Calculated properties

Formula & Space group & System & Functional & Remark & Result & lab value \\
\hline
ordered In$_{0.8}$Al$_{0.2}$Sb & #160 & - & HSE06 & - & theoretical band gap 0.6 eV & - \\
TaNbInC & #187 & - & PET-MAD-S 1.6 (machine-learned potential) & - & shear modulus (Hill average) 70.32 GPa; Young's modulus (Hill average) 178.4 GPa; elastic constant C11 205.8 GPa; elastic constant C12 75.88 GPa; elastic constant C13 90.33 GPa; elastic constant C33 236.3 GPa & - \\
Mg$_4$Bi$_2$AsPO$_{12}$ & #38 & at 1.5 GPa & r2SCAN & doubtful: two programs disagree under PBEsol & shortest distance from As to its first shell of neighbours 1.659 Å & - \\
BeOsSi & #107 & - & PBEsol & - & volume 11 Å³/atom & - \\
Ba$_2$HfS$_4$ & #139 & -0.75% equibiaxial strain in (001) & r2SCAN & - & lattice constant a 4.910 Å; lattice constant c 15.87 Å; density 5.049 g/cm³; mean distance to the nearest neighbour 2.672 Å; shortest distance from Ba to its first shell of neighbours 3.098 Å; longest distance from Ba to its first shell of neighbours 3.485 Å & unstrained Ba2HfS4 (I4/mmm): a = 4.834, c = 15.842 Å (powder X-ray diffraction) \\
VRu$_2$Zn & #123 & -1% axial strain in the [110] direction & MS-B86bl & - & density of states within about 0.2 eV of the Fermi level 0.666 states/eV per atom; mean Fermi velocity 3.600 10⁵ m/s; energy relative to the unstrained cell 1.387 meV/atom; uniaxial stress, positive in tension -3.249 GPa & - \\
Cs$_4$RbAgO$_2$Te & #123 & - & MACE-MPA-0 (machine-learned potential) & - & volume 39 Å³/atom & - \\
GaNbO$_4$ & #12 & +3% equibiaxial strain in (010) & PET-MAD-S 1.6 (machine-learned potential) & without LO-TO splitting & top optical phonon 849 cm-1 & - \\
MoPt$_2$Ag & #123 & - & r2SCAN & - & lowest optical phonon at the zone centre (negative if imaginary) 86.06 cm⁻¹ & - \\
Ag3CuAu2Sn2 & Amm2 & - & r2SCAN & - & volume 18 Å³/atom & - \\
La$_3$NAs$_2$ & #71 & - & PET-OMAD-S (machine-learned potential) & - & energy of formation -1.3 eV/atom & - \\
MnRh$_2$Ga & #225 & -0.75% axial strain in the [001] direction & BEEF-vdW & - & density of states within about 0.2 eV of the Fermi level 0.693 states/eV per atom; mean Fermi velocity 2.336 10⁵ m/s; spin polarisation near the Fermi level 74.65 %; largest spin moment on one atom 3.552 μB; energy relative to the unstrained cell 0.420 meV/atom; uniaxial stress, positive in tension -1.229 GPa & - \\